First-principles data

Ca2AgAs (Fm-3m)
functional: MACE-MPA-0 (machine-learned potential)
ΔH_f: -0.71 eV/atom

Ti3Si (Pm-3m)
functional: GGA-PBEsol
remark: doubtful: the average over energy may be far from the value at the Fermi level itself, and can even change the other way
density of electronic states g(E) within roughly 0.2 eV on either side of the Fermi level: 1.245 states/eV per atom

NiAs-type TiSe (P63/mmc), -2% biaxial strain in the (11-20) plane
functional: LDA
mean atomic volume: 15.8 Å³ per atom
experiment: unstrained TiSe (P63/mmc): volume 17.06 Å³/atom (diffraction)

CoAl3 (P63/mmc)
functional: MS-B86bl
density of electronic states g(E) within roughly 0.2 eV on either side of the Fermi level: 0.208 states/eV per atom